compound  symmetry  functional  remark  formation energy [eV/atom]  experiment
YAg  Cmcm  RPA@r2SCAN  -  -0.3  YAg (Pm-3m): formation enthalpy -53.6 kJ/mol
Ag2SbAsSe4  Imma  PET-MAD-S 1.6 (machine-learned potential)  -  -0.1  -
C7H8O2Te  P-1  OFR2  doubtful: it includes the strain energy of another functional's geometry  -0.1  -
RuAl2  I4/mmm  SCAN  -  -0.8  -
Cu3Pb  I4/mmm  DFT (r2SCAN)  -  0.3  -
MnIr4CuGa2  P4/mmm  DFT-LDA  not the ground state  -0.2  -
CsPbSb  P63mc  DFT (r2SCAN)  -  -0.5  -
Pd2PtC2  C2  mBEEF  doubtful: it includes the strain energy of another functional's geometry  0.8  -
Zr2GeC MAX phase  -  hybrid DFT (HSE06)  -  -0.9  -
PbGe2Te3  P21/m  PET-OMat-S (machine-learned potential)  -  -0.1  -
MgTiO3  Cmcm  DFT (r2SCAN)  -  -3.2  MgTiO3 (R-3): formation enthalpy -1576.2 kJ/mol
SrHgAs  P-6m2  vdW-DF  -  -0.7  -
PtCu  Pm-3m  DFT (PBEsol)  -  -0.1  -
ordered Hg0.75Mg0.25S  Amm2  DFT (r2SCAN)  -  -0.6  -
Ga6NSb5  P3m1  DFT (r2SCAN)  -  0.0  -
ScIn3AlN5  Imm2  DFT (PBEsol)  -  -0.6  -
HfCrIr6  P4/mmm  WC  doubtful: it includes the strain energy of another functional's geometry  -0.5  -
Fe5Co2  C2/m  TM  doubtful: it includes the strain energy of another functional's geometry  -0.1  -
AlFeO3  R-3c  DFT (r2SCAN)  -  -2.2  -
cubic perovskite barium metasilicate  Pm-3m  SevenNet-l3i5+D3(BJ) (machine-learned potential)  -  -2.6  BaSiO3 (P212121): formation enthalpy -1623.6 kJ/mol, or -3.3655 eV/atom (298 K)
In2AlN2As  P3m1  DFT (PBEsol)  -  -0.2  -
Mg2NbO3  P-3m1  DFT (PBEsol)  -  -2.4  -
GeBiS  C2/m  MACE-MPA-0 (machine-learned potential)  doubtful: it includes the strain energy of another functional's geometry  -0.1  -
Hf3Ru  Pm-3n  PET-MAD-S 1.6 (machine-learned potential)  -  -0.2  -